r2SCAN gives ThPdSn (F-43m) a computed electronic band gap of 0.43 eV.

PBE0@PBE predicts that Bi2Sb2Se3Te3 (Cm) has a computed electronic band gap of 0.73 eV.

HSE06 gives Tl2ClBr(11-20) (R-3m) (d_slab = 9.1 Å) a computed electronic band gap of 3.73 eV.

PBEsol gives RuIr(110) (P4/mmm) (d_slab = 11.4 Å) a computed electronic band gap of 0.00 eV.

PBE+D3 predicts that the (010) surface of Ga3AlS6 (Cm) (3.7 Å film) has a computed electronic band gap of 1.38 eV.

HSE06@PBE gives barium iodide (Pnma) a computed electronic band gap of 3.94 eV.

HSE06@PBE predicts that Ga3AlP3As(010) (Cm) (d_slab = 7.9 Å) has a computed electronic band gap of 1.96 eV.

PW91 gives ScInGa2O6 (R3) a computed electronic band gap of 2.90 eV.

PBE0@PBE gives HZO(100) (Pmmn) (d_slab = 7.1 Å) a computed electronic band gap of 6.14 eV.

HSE06@PBE gives the (100) surface of BaCdSbF (P4/nmm) (4.6 Å film) a computed electronic band gap of 1.17 eV.

HSE06@PBE gives a sheet of In3Al2GaSe6 a computed electronic band gap of 2.39 eV.

HSE06@PBE predicts that the (010) surface of SiGe2N4 (P21/m) (4.5 Å film) has a computed electronic band gap of 1.73 eV.

HSE06@PBE predicts that Al3Sb2As(11-20) (P3m1) (d_slab = 8.6 Å) has a computed electronic band gap of 1.44 eV.

Experiment gives BiI3 (6-layer polytype, R-3) a band gap of 2.8 eV (film, 1 layer, scanning tunnelling spectroscopy). optB86b-vdW predicts that an atomically thin sheet of bismuth triiodide (P-31m) (layer count 2) has a computed electronic band gap of 2.36 eV.

LDA predicts that CsRbLiInCl6 (F-43m) has a computed electronic band gap of 2.71 eV.

PBE0@PBE gives Li2HfN2 (P-3m1) a computed electronic band gap of 3.69 eV.

HSE06 predicts that a (001)-oriented slab of zinc tin antimonide (thickness: approx. 14 Å) has a computed electronic band gap of 0.00 eV.

In experiments on ZnO (F-43m), the band gap is 3.27 eV (zinc blende). HSE06@PBE gives zinc oxide (F-43m) a computed electronic band gap of 2.45 eV.

When bulk CuInSe2 (chalcopyrite, I-42d) is measured, the band gap is 1.02 eV (300 K). PBE predicts that the (110) surface of chalcopyrite CuInSe2 (I-42d) (4.2 Å film) has a computed electronic band gap of 1.17 eV.

When bulk CaTe (Fm-3m) is measured, the optical gap is 4.1 eV. HSE06 gives NaCl-type calcium telluride(110) (d_slab = 6.7 Å) a computed electronic band gap of 1.68 eV.

r2SCAN+D3(BJ) gives a sheet of Sb2SSeTe (Pm) (2 layers) a computed electronic band gap of 0.52 eV.

HSE06@PBE predicts that GeSi2 (Imm2) has a computed electronic band gap of 1.09 eV.

RPBE predicts that SnGeSi2O8 (C2) has a computed electronic band gap of 3.65 eV.

PBEsol predicts that niobium monosulfide(11-20) (P-6m2) (d_slab = 8.2 Å) has a computed electronic band gap of 0.00 eV.

When bulk In2O3 (corundum type, R-3c) is measured, the band gap is 3.0 eV (approximate). PBE predicts that corundum-type indium oxide(0001) (R-3c) (d_slab = 9.8 Å) has a computed electronic band gap of 1.36 eV.

Measurements on CdTe (P63mc) find a band gap of 1.47 eV (film, UV-Vis absorption). PW91 predicts that hexagonal cadmium telluride has a computed electronic band gap of 0.57 eV.

PBE predicts that Ti2AgCu(110) (P4mm) (d_slab = 8.9 Å) has a computed electronic band gap of 0.00 eV.

In the lab, bulk AlP (F-43m) shows a band gap of 2.45 eV (300 K, indirect absorption edge). HSE06 gives the (10-10) surface of wurtzite AlP (P63mc) (10.1 Å film) a computed electronic band gap of 2.57 eV.

PBE predicts that NaCl-type lithium hydride has a computed electronic band gap of 2.97 eV.

As measured, bulk GeO2 (hexagonal, quartz type, P3121) has a band gap of 6.6 eV. HSE06 predicts that quartz-type germanium dioxide(0001) (d_slab = 9.6 Å) has a computed electronic band gap of 5.13 eV.

revTPSS predicts that VMnB (Fmmm) has a computed electronic band gap of 0.00 eV.

As measured, bulk PtGe2 (Pnnm) has a band gap of 0 eV (metallic, no gap). PBE gives platinum digermanide(010) (Pnnm) (d_slab = 15.7 Å) a computed electronic band gap of 0.00 eV.